Simulation summary

With DFT (PBE), we obtain for B₂O₈V₃ (No. 12) a net magnetic moment μ of 0.38 Bohr magnetons per atom.

With DFT (r2SCAN), we obtain for FeN₂Nb (No. 194) a density of 7.20 g/cm3, an energy relative to competing phases of 109 meV/atom, an energy of cohesion of 5.82 eV atom⁻¹ and a DOS(EF) of 0.23 per eV per atom.

Calculations on AlInSe₄Si (No. 82) with DFT (r2SCAN) yield a V/N of 28.2 Å^3/atom.

With r2SCAN+rVV10, we obtain for AgH4BO4 (C2) a ΔEf of -1.28 eV atom⁻¹.

With r2SCANh, we obtain for tetragonal potassium niobium oxide a ΔEf of -2.78 eV atom⁻¹. Experimentally, KNbO3 (orthorhombic perovskite, Amm2) has a formation enthalpy of -1336 kJ/mol (powder, 298 K, oxide melt solution calorimetry with thermochemical cycle).

Calculations on Be₂CaGeSi (No. 107) with DFT (PBE) yield a V/N of 15.6 Å^3/atom.

Calculations on aluminum antimonate (No. 13) with DFT (r2SCAN) yield a calculated Eg^dir of 3.09 eV.

Calculations on Cl₆InRb₂Sc (No. 225) with r2SCAN+rVV10 yield a V/N of 31.8 Å^3/atom.

With PBE0, we obtain for rubidium perchlorate (No. 141) a V/N of 17.2 Å^3/atom. Experiment gives RbClO4 (Pnma) a volume of 16.82 Å³/atom (diffraction).

With DFT (r2SCAN), we obtain for BFeW (No. 62) a density of 13.25 g/cm3, an energy relative to competing phases of 14 meV/atom, an energy of cohesion of 6.58 eV atom⁻¹ and a DOS(EF) of 0.57 per eV per atom.

With r2SCAN+U, we obtain for Rh2O3(II)-type iron(III) oxide a maximum local magnetic moment of 3.90 μB, a μ0M of 0.00 T and a FM stabilisation energy against the most favourable competing order of -214.5 meV per magnetic atom. When Fe2O3 (maghemite (γ)) is measured, the saturation magnetisation is 0.528 T. When Fe2O3 (α, corundum, R-3c) is measured, the ordered moment is 5 μB (for Fe, approximate, neutron diffraction).

Calculations on GdBiI5Br (P1) with r2SCAN+rVV10 yield a density of 5.35 g/cm3, an energy relative to competing phases of 25 meV/atom and an energy of cohesion of 3.06 eV atom⁻¹.

With r2SCAN+rVV10, we obtain for K3Rh8Sb8 (I4/mmm) a V/N of 25.6 Å^3/atom.

With DFT (PBE), we obtain for zirconium monoboride (No. 62) a ΔEf of -0.69 eV atom⁻¹.

Calculations on Cl₆Na₂Te (No. 148) with r2SCAN+rVV10 yield a V/N of 26.2 Å^3/atom.

Calculations on NiO₄U (No. 119) with r2SCAN+U yield a ΔEf of -2.46 eV atom⁻¹.

With DFT (r2SCAN), we obtain for La3Ni4Ge4 (Immm) a V/N of 19.3 Å^3/atom.

Calculations on selenium tetrabromide (No. 217) with r2SCAN+rVV10 yield a V/N of 30.9 Å^3/atom. As measured, SeBr4 (P31c) has a volume of 34.18 Å³/atom (diffraction).

With r2SCAN+U+rVV10, we obtain for MnO₉Sr₃Ta₂ (No. 164) a net magnetic moment μ of 0.00 Bohr magnetons per atom.

With hybrid DFT (HSE06), we obtain for GaAsO3 (R3m) a calculated band gap of 4.58 eV.

With r2SCAN+D4, we obtain for dehydroxylated pyrophyllite (Al₂O₁₁Si₄) (No. 2) a calculated band gap of 4.97 eV.

Calculations on CsF₆FePd (No. 74) with DFT (r2SCAN) yield a V/N of 16.8 Å^3/atom.

Calculations on BaSn₃ (No. 194) with DFT (PBE) yield a net magnetic moment μ of 0.00 Bohr magnetons per atom.

With DFT (r2SCAN), we obtain for BaNi₄Se₆ (No. 12) a bulk modulus B0 of 37 GPa.

Calculations on chromous chloride (No. 11) with r2SCAN+U+rVV10 yield a calculated band gap of 2.13 eV.

With DFT (r2SCAN), we obtain for B₂FeNi (No. 59) a ΔEf of -0.26 eV atom⁻¹.

Calculations on Ba₂S₆Sb₂Sn (No. 147) with DFT (r2SCAN) yield a density of 4.15 g/cm3, an energy relative to competing phases of 73 meV/atom and an energy of cohesion of 3.85 eV atom⁻¹.

With DFT (PBE), we obtain for InIr₂Y₂ (No. 127) a density of 10.33 g/cm3, an energy relative to competing phases of 61 meV/atom, an energy of cohesion of 5.74 eV atom⁻¹ and a DOS(EF) of 0.55 per eV per atom.

Calculations on La₃MoN₅ (No. 140) with DFT (r2SCAN) yield a net magnetic moment μ of 0.00 Bohr magnetons per atom.

With r2SCAN+rVV10, we obtain for BiIO₃Ra₂ (No. 4) a V/N of 25.9 Å^3/atom.

With r2SCAN+U, we obtain for Ag₃F₁₄Ti₂ (No. 12) (remark: the magnetic order is undecided) a net magnetic moment μ of 0.05 Bohr magnetons per atom.

With DFT (r2SCAN), we obtain for IrOsY (No. 74) a density of 14.57 g/cm3, an energy of cohesion of 7.04 eV atom⁻¹ and a DOS(EF) of 0.85 per eV per atom.